## ordered Cd0.25Zn0.75S (P-4m2), Sb dopant on a Zn site (site 1 of 2), substituted fraction x = 1/12
N12 results
theoretical largest E_g near the Fermi energy: 0.967 eV
theoretical energy gap between occupied and unoccupied states: 0.000 eV
experiment: Cd0.25Zn0.75S (alloy, P63mc): band gap = 3.2 eV (film, optical absorption)

## S2 Sn1 (Fd-3m), I dopant on a S site, substituted fraction x = 1/32
DFT (LDA) results
theoretical largest E_g near the Fermi energy: 0.788 eV
theoretical energy gap between occupied and unoccupied states: 0.000 eV
experiment: undoped S2 Sn1 (CdI2 type, P-3m1): band gap = 2.21 eV (single crystal, 300 K, indirect, allowed transitions, optical absorption)

## In1 S3 Sc1 (Cc), Sb dopant on a S site (next to 2 In and 1 Sc), substituted fraction x = 1/18
DFT (LDA) results
remark: doubtful
theoretical largest E_g near the Fermi energy: 0.463 eV

## I4 Tl2 Zn1 (P2_1), neutral Zn-site vacancy, supercell size: 28 atoms
DFT-HSE06 results
theoretical largest E_g near the Fermi energy: 2.174 eV
theoretical energy gap between occupied and unoccupied states: 1.395 eV

## Be2 Cd2 S7 Zn3 (Cm), neutral S-site vacancy (next to 1 Be, 1 Cd and 2 Zn), supercell size: 42 atoms
DFT-HSE06 results
theoretical largest E_g near the Fermi energy: 2.952 eV
theoretical energy gap between occupied and unoccupied states: 2.952 eV

## Ag1 F6 Rb2 Sc1 (I4/mmm), Br dopant on a F site, substituted fraction x = 1/18
DFT-r2SCAN results
theoretical largest E_g near the Fermi energy: 3.202 eV
theoretical energy gap between occupied and unoccupied states: 3.202 eV

## Ga2 S2 Te1 (I4_1md), Bi dopant on a Te site, substituted fraction x = 1/8
DD-r²SCANH results
theoretical largest E_g near the Fermi energy: 2.249 eV
theoretical energy gap between occupied and unoccupied states: 2.249 eV
net spin magnetisation per cell: 1 μ_B
largest local magnetic moment (spin contribution): 0.417 μ_B

## In2 N2 Sr1 (P6_3/mmc), neutral In-site vacancy, supercell size: 40 atoms
DFT-r2SCAN results
theoretical largest E_g near the Fermi energy: 0.281 eV
theoretical energy gap between occupied and unoccupied states: 0.000 eV